Computed values

When InAsSe3 [Pnma, #62] (carriers: electrons) is calculated with HSE06 with spin-orbit coupling where it matters, at 300 K, the conduction-band DOS effective mass from HSE06 is 0.57 m_e.
We ran r²SCAN on Na3(CN2)(N3) [Pm-3m, #221] and found that its ε_∞ is 2.51, its minimum optical vibrational frequency is 46 cm⁻¹, its highest Γ-point phonon frequency including LO–TO splitting is 2133 cm⁻¹ and its Pekar factor 1/ε_∞ − 1/ε_0 is 0.230.
Experimentally, NdN (Fm-3m) has a volume of 16.58 Å³/atom (diffraction). When NdN [P63mc] is calculated with r²SCAN, the V/N is 20.0 Å³/atom.
When HfTa4Fe6Sb5 (hafnium tantalum iron antimonide) [I-4, #82] is calculated with r²SCAN, the formation enthalpy is -0.13 eV/atom.
When Cs2BaW2O8 (cesium barium tungsten oxide) [R-3m, #166] is calculated with r²SCAN, the bulk modulus is 35 GPa.
Experiment gives NbSi2 (P6222) a shear modulus of 153.2 GPa (single crystal, resonant ultrasound spectroscopy) and a Young's modulus of 362.8 GPa. We ran r²SCAN on C40 NbSi2 and found that its shear modulus is 152 GPa and its Young's modulus is 357 GPa.
We ran HSE on MgCdSb2 (magnesium cadmium antimonide) [P2_1/c, #14] and found that its calculated bandgap energy is 0.90 eV.
We ran r²SCAN on the (100) B2 LaMg surface and found that its E_surf is 0.89 J/m2.